Computed values

| formula | space group | system | functional | remark | result | measured |
|---|---|---|---|---|---|---|
| rhombohedral PtRh | R-3m | - | DFT-PBE | - | density of states within about 0.4 eV of the Fermi level 1.520 states/eV per atom | - |
| (110)-oriented tetragonal ZnCdTe2 surface | I-42d | 11.1 Å thick layer | DFT-PBE | - | ionization potential 5.28 eV | - |
| (110)-oriented tetragonal InAgYNa surface | P4mm | 7.7 Å thick layer | DFT (LDA) | - | work function 3.14 eV | - |
| monoclinic Zn8S4Se3Te | Pm | - | r2SCAN+D4 | - | mean electron effective mass 0.16 electron masses | - |
| monoclinic Sn2NbS4Se2 | Cm | freestanding sheet, 1L nanosheet | DFT-r2SCAN | doubtful | work function 5.64 eV | - |
| trigonal Zn3CdO4 | P3m1 | neutral zinc monovacancy (site 1 of 3), 32-atom simulation cell, with respect to the elemental phases | DFT-PBEsol | - | formation energy 5.69 eV | - |
| L12 Ni3Fe | Pm-3m | - | DFT-PBE | - | density of states within about 0.2 eV of the Fermi level 0.772 states/eV per atom; spin polarisation near the Fermi level -60.17 %; largest spin moment on one atom 2.895 μB | ordered moment 2.97 μB (Cu3Au type, for Fe, ordered, neutron diffraction) |
| rock-salt ScN | Fm-3m | (001) surface, 6.8 Å film | DFT-PBEsol | doubtful: the gap is so narrow that the bands may be crossed or inverted | calculated smallest direct gap 0.078 eV | bulk ScN (rock-salt, Fm-3m): smallest direct gap 2.1 eV |
| β-HfNI | - | yttrium atom occupying a hafnium lattice site, sublattice concentration 1/8 | PBE+D3(BJ) | - | calculated widest gap near the Fermi level 1.111 eV; calculated gap between filled and empty levels 0.000 eV | - |
| cubic Mg4Se3S | Pm-3m | - | DFT-HSE06 | - | calculated widest gap near the Fermi level 2.758 eV; calculated gap between filled and empty levels 2.758 eV | - |
| trigonal MoWS2Se2 | P3m1 | neutral molybdenum monovacancy, 24-atom simulation cell, with respect to the elemental phases | PBE+D3(BJ) | - | formation energy 5.83 eV | - |
| Fe2GeO4 | Fd-3m | - | SevenNet-l3i5 (machine-learned potential) | - | volume 11.1 Å³ per atom | volume 10.63 Å³/atom (diffraction) |